With HSE06, we obtain for KPb<sub>2</sub>(CO<sub>3</sub>)<sub>2</sub>F (#194) a computed least direct gap of 4.90 eV, a computed band gap with spin-orbit coupling of 4.13 eV and a computed least direct gap with spin-orbit coupling of 4.53 eV. When it is measured, the band gap is 3.9 eV (UV-vis absorption edge).

With HSE06, we obtain for C24H20N2O6 (P-1) a computed least direct gap of 3.34 eV and a computed band gap with spin-orbit coupling of 3.34 eV.

With HSE06, we obtain for NbI3 (C2/m) a computed least direct gap of 1.10 eV.

With HSE06, we obtain for Rb<sub>2</sub>PuI<sub>2</sub>Br<sub>4</sub> (#12) a computed least direct gap of 1.98 eV.

With HSE06, we obtain for Rb<sub>2</sub>CeTe<sub>3</sub> (#12) a computed least direct gap of 1.47 eV, a computed band gap with spin-orbit coupling of 1.17 eV and a computed least direct gap with spin-orbit coupling of 1.17 eV.

With HSE06, we obtain for ordered Cs0.5Rb0.5GdTe2 (P-6m2, #187) a computed least direct gap of 1.99 eV and a computed band gap with spin-orbit coupling of 1.73 eV.

Calculations on NaGeOsO5 (C2/c) with r2SCAN yield a computed least direct gap of 1.13 eV and a computed band gap with spin-orbit coupling of 0.91 eV.

With HSE06, we obtain for C<sub>8</sub>H<sub>7</sub>CuO<sub>2</sub>S (#7) a computed least direct gap of 2.22 eV and a computed band gap with spin-orbit coupling of 2.22 eV.

With HSE06, we obtain for KEu(CO3)2 (C2/c) a computed least direct gap of 2.73 eV.

With HSE06, we obtain for CsMn(PO<sub>4</sub>)<sub>2</sub> (#12) a computed least direct gap of 0.29 eV.

With r2SCAN+rVV10, we obtain for Ba2GaSiP (P21/m) a computed least direct gap of 0.39 eV.

With HSE06, we obtain for NaGaUCl6 (P-31c) a computed least direct gap of 3.01 eV.

With HSE06, we obtain for Rb<sub>3</sub>HSe (#221) a computed least direct gap of 3.41 eV and a computed band gap with spin-orbit coupling of 3.31 eV.

Calculations on La<sub>4</sub>N<sub>2</sub>Te<sub>3</sub> (#62) with HSE06 yield a computed least direct gap of 1.66 eV, a computed band gap with spin-orbit coupling of 1.40 eV and a computed least direct gap with spin-orbit coupling of 1.62 eV.

With r2SCAN, we obtain for KEu(SeO<sub>4</sub>)<sub>2</sub> (#2) a computed least direct gap of 0.56 eV.

Calculations on C8H6O4S2W (P-1) with HSE06 yield a computed least direct gap of 2.53 eV, a computed band gap with spin-orbit coupling of 2.53 eV and a computed least direct gap with spin-orbit coupling of 2.53 eV.

Calculations on Na<sub>2</sub>Ge<sub>2</sub>S<sub>5</sub> (#63) with r2SCAN yield a computed least direct gap of 3.09 eV.

Calculations on Ba<sub>2</sub>CuO<sub>2</sub>Br (#166) with HSE06 yield a computed least direct gap of 3.82 eV and a computed band gap with spin-orbit coupling of 3.81 eV.

Calculations on Li<sub>2</sub>EuSiS<sub>4</sub> (#121) with HSE06 yield a computed least direct gap of 2.63 eV.

Calculations on Cs<sub>2</sub>ZrP<sub>2</sub> (#72) with HSE06 yield a computed least direct gap of 1.30 eV and a computed band gap with spin-orbit coupling of 1.30 eV.

Calculations on K<sub>2</sub>YNpO<sub>6</sub> (#225) with HSE06 yield a computed least direct gap of 3.10 eV, a computed band gap with spin-orbit coupling of 2.75 eV and a computed least direct gap with spin-orbit coupling of 2.78 eV.

Calculations on NaAgZnF<sub>4</sub> (#74) with HSE06 yield a computed least direct gap of 3.84 eV and a computed band gap with spin-orbit coupling of 3.70 eV.

Calculations on Bi<sub>2</sub>MgHfO<sub>6</sub> (#14) with HSE06 yield a computed least direct gap of 4.14 eV, a computed band gap with spin-orbit coupling of 3.45 eV and a computed least direct gap with spin-orbit coupling of 3.51 eV.

With HSE06, we obtain for lead manganite (#15) a computed least direct gap of 2.20 eV and a computed band gap with spin-orbit coupling of 2.17 eV.